Computed values

When ZrCo2Si6 [P-3m1, #164] is calculated with PET-OMat-S (machine-learned potential), the bulk elastic modulus is 137 GPa.
When W2NbCN2 [P3m1, #156] is calculated with PET-OMat-S (machine-learned potential), the bulk elastic modulus is 253 GPa.
We ran PET-OMAD-S (machine-learned potential) on Zr2Hf2CN3 [Imm2, #44] and found that its bulk elastic modulus is 242 GPa.
When In6NSb5 [P-4m2, #115] is calculated with PET-OMat-S (machine-learned potential), the bulk elastic modulus is 42 GPa.
We ran r2SCAN on β-zirconium monosilicide and found that its bulk elastic modulus is 149 GPa.
When SnGeSeTe [Pmc21, #26] is calculated with LDA, the bulk elastic modulus is 34 GPa.
We ran PET-OMat-S (machine-learned potential) on HgCdSeTe [P3m1, #156] and found that its bulk elastic modulus is 37 GPa.
When LaNaPI [P4/mmm, #123] is calculated with PBE, the bulk elastic modulus is 41 GPa.
We ran GFN1-xTB (tight binding) on Sn7Si [P-43m, #215] and found that its bulk elastic modulus is 61 GPa.
We ran PET-OMat-S (machine-learned potential) on ZrTi7N4 [Cm] and found that its bulk elastic modulus is 191 GPa.
Experimentally, GaS (P63/mmc) has a bulk modulus of 37 GPa. When beta-gallium monosulfide [P63/mmc, #194] is calculated with PBE+D3(BJ), the bulk elastic modulus is 35 GPa.
When 2H-SiGe is calculated with PBEsol, the bulk elastic modulus is 82 GPa.
When SnSi2Ge3 [Imm2] is calculated with GFN1-xTB (tight binding), the bulk elastic modulus is 75 GPa.
In the lab, Bi2Se3 (R-3m) shows a bulk modulus of 32.9 GPa (powder, equation-of-state fit). When rhombohedral bismuth triselenide [R-3m, #166] is calculated with PBE+D3(BJ), the bulk elastic modulus is 39 GPa.
We ran PBEsol on Cd2SSe [P3m1, #156] and found that its bulk elastic modulus is 56 GPa.
As measured, CoSi (P213) has a bulk modulus of 207 GPa. We ran AM05 on B20 cobalt monosilicide and found that its bulk elastic modulus is 250 GPa.
When BiLiBr4 [C2/m, #12] is calculated with MACE-MPA-0+D3(BJ) (machine-learned potential), the bulk elastic modulus is 13 GPa.
When HfSc2SrO6 [Pmc21, #26] is calculated with MACE-MPA-0 (machine-learned potential), the bulk elastic modulus is 156 GPa.
When Zn6SSe3Te2 [P3m1, #156] is calculated with PET-OMat-S+D3(BJ) (machine-learned potential), the bulk elastic modulus is 58 GPa.
When TiAgSc2N4 [P-6m2, #187] is calculated with PET-MAD-S 1.6 (machine-learned potential), the bulk elastic modulus is 159 GPa.
When Fe3Sn [Fm-3m] is calculated with MACE-MPA-0 (machine-learned potential), the bulk elastic modulus is 161 GPa.
We ran PBEsol on AlSrSiH [P3m1, #156] (using the SrAlGeH cell parameters) and found that its bulk elastic modulus is 50 GPa.
When SnAl2ZnO6 [P-3m1, #164] is calculated with MACE-MPA-0+D3(BJ) (machine-learned potential), the bulk elastic modulus is 129 GPa.
We ran r2SCAN on Ga2CoLi [Fm-3m, #225] and found that its bulk elastic modulus is 122 GPa.
When VZrSi2 [Pmc21, #26] is calculated with PET-OMAD-S (machine-learned potential), the bulk elastic modulus is 152 GPa.
We ran MACE-MPA-0 (machine-learned potential) on FeSi-type ruthenium monosilicide and found that its bulk elastic modulus is 195 GPa.
We ran PBEsol on maldonite (BiAu2) and found that its bulk elastic modulus is 123 GPa.
When CoCu2SiTe4 [I-42m, #121] is calculated with PET-OMat-S (machine-learned potential) (remark: not the ground state), the bulk elastic modulus is 49 GPa.
In the lab, ZrO2 (P21/c) shows a bulk modulus of 159 GPa (powder, 298 K, synchrotron X-ray diffraction under hydrostatic pressure). We ran RPBE on rutile-type ZrO2 [P42/mnm] and found that its bulk elastic modulus is 183 GPa.
When Al2InYN4 [P2/m, #10] is calculated with SevenNet-l3i5 (machine-learned potential), the bulk elastic modulus is 193 GPa.
We ran MACE-MPA-0 (machine-learned potential) on In3Pd8Sb [P-6m2, #187] and found that its bulk elastic modulus is 121 GPa.
Experimentally, unstrained BP (zinc blende, F-43m) has a bulk modulus of 173 GPa (elastic measurements). When BP (boron monophosphide) [F-43m, #216] (using the BAs cell parameters) is calculated with PBE, the bulk elastic modulus is 75 GPa.